CuSi4P3 (R3m)
functional: r²SCAN
volume: 18.3 Å^3/atom

Cs2AgSbBr6 double perovskite (Fm-3m)
functional: HSE06
theoretical lowest direct bandgap: 2.66 eV

NaReO4 (I41/amd)
functional: r²SCAN
E_form: -1.96 eV per atom
expt.: NaReO4 (I41/a): formation enthalpy = -1057 kJ/mol, or -1.826 eV/atom (evaluated thermochemical data)

KFeSe2 (I-42d)
functional: r²SCAN
volume: 28.9 Å^3/atom